Simulation summary

CuRh3 (P4/mmm) by DFT-LDA => DOS near E<sub>F</sub> (about ±0.2 eV) 1.053 states/eV per atom, average Fermi velocity 3.776 10⁵ m/s
PtCl3I (C2/m) by rVV10 (remark: without LO-TO splitting) => ω<sub>max</sub>(Γ) 303 cm^-1
LaNi<sub>2</sub>In<sub>2</sub>B (No. 123) by GGA-PBEsol => bulk modulus B 113 GPa
Cu3Au-type HfPt<sub>3</sub> by optB86b-vdW => DOS near E<sub>F</sub> (about ±0.4 eV) 0.142 states/eV per atom
MgSiN<sub>2</sub> (No. 122), at 15 GPa by GGA-PBEsol => frequency of the lowest Γ-point optical mode (negative values denote imaginary frequencies) 300.0 cm^-1, average ε<sub>∞</sub> 4.442, zero-frequency electronic refractive index (directional average) 2.108, linear birefringence (e-ray index minus o-ray index) 0.086
Mg<sub>2</sub>Sb<sub>2</sub>O<sub>7</sub> (No. 12) by GGA-PBEsol => calculated E<sub>g</sub> 2.23 eV
Sc<sub>3</sub>Hf<sub>2</sub>AlRh<sub>6</sub> (No. 71), -2.4% biaxial strain in the (010) plane by r2SCAN+SOC => DOS near E<sub>F</sub> (about ±0.4 eV) 0.509 states/eV per atom, total energy per atom referenced to zero strain 1.632 meV/atom, average of the two in-plane principal stresses (tension taken as positive) -0.447 GPa
VMoS<sub>2</sub>Se<sub>2</sub> (No. 187) by r2SCAN+rVV10 => magnetic moment 0.16 μ_B/atom
MoPtNi<sub>2</sub> (No. 25) by GGA-PBEsol => ΔH<sub>f</sub> -0.15 eV atom⁻¹
Ti6SiAs (Pm-3) by GGA-PBEsol => bulk modulus B 139 GPa
1T-NbSe2 (P-3m1), +0.75% uniaxial strain along [1-100] by GFN1-xTB (tight binding) => frequency of the lowest Γ-point optical mode (negative values denote imaginary frequencies) 101.3 cm^-1
Mg<sub>2</sub>CaBN<sub>3</sub> (No. 194), -0.5% biaxial strain in the (0001) plane by LAK => mean atomic volume 14.5 Å3/atom
Ca<sub>6</sub>S<sub>5</sub>Se (No. 12), at 4 GPa by GGA-PBEsol => frequency of the lowest Γ-point optical mode (negative values denote imaginary frequencies) 131.8 cm^-1, average ε<sub>∞</sub> 5.500, zero-frequency electronic refractive index (directional average) 2.345
NiAs-type NbS (No. 194), -3% biaxial strain in the (10-10) plane by LAK => mean atomic volume 15.9 Å3/atom [measured: unstrained NbS (P63/mmc): volume 15.42 Å³/atom (diffraction)]
Sr<sub>2</sub>YLaIr (No. 123) by HSE => calculated E<sub>g</sub> 0.00 eV
HfSn<sub>2</sub>Se<sub>6</sub> (No. 148), +3.6% uniaxial strain along [11-20] by BEEF-vdW => mean atomic volume 30.0 Å3/atom
Ba<sub>2</sub>CdAl<sub>2</sub>O<sub>6</sub> (No. 12) by HSE => conduction-band effective mass 0.37 m_0
ZrO<sub>2</sub> (No. 12) by HSE => calculated E<sub>g</sub> 6.08 eV [measured: ZrO2 (phase not stated): band gap 5.8 eV (indirect)]
NaCl-type TlBr by GGA-PBEsol => average ε<sub>∞</sub> 5.371, zero-frequency electronic refractive index (directional average) 2.317, linear birefringence (e-ray index minus o-ray index) 0.000 [measured: TlBr (Pm-3m): electronic permittivity 5.64 (2 K); TlBr (cubic, Pm-3m): refractive index 2.418 (at 589 nm)]
Mg<sub>2</sub>CdZn<sub>3</sub>Te<sub>6</sub> (No. 156), +2.4% biaxial strain in the (0001) plane, other dimensions held by r²SCAN (remark: without LO-TO splitting) => ω<sub>max</sub>(Γ) 273 cm^-1
CaPbTi2O6 (P4mm) by r2SCAN+rVV10 => ΔH<sub>f</sub> -3.03 eV atom⁻¹
Ba<sub>2</sub>SiO<sub>4</sub> (No. 139) by r²SCAN => ΔH<sub>f</sub> -2.90 eV atom⁻¹ [measured: Ba2SiO4 (Pnma): formation enthalpy -2297 kJ/mol (298 K, calorimetry)]
CoGe (No. 62) by PBEsol+SOC => DOS near E<sub>F</sub> (about ±0.4 eV) 0.832 states/eV per atom
Ti<sub>4</sub>NbVSi<sub>4</sub> (No. 83) by DFT-LDA => DOS near E<sub>F</sub> (about ±0.4 eV) 0.588 states/eV per atom